Dy2CN2O2 (P-3m1): calculated and measured properties

Lattice constant c
- calculated, DFT (PBEsol): 8.105 Å
- expt.: 8.185 Å (powder X-ray diffraction)

Lattice constant a
- calculated, DFT (PBEsol): 3.693 Å
- expt.: 3.727 Å (powder X-ray diffraction)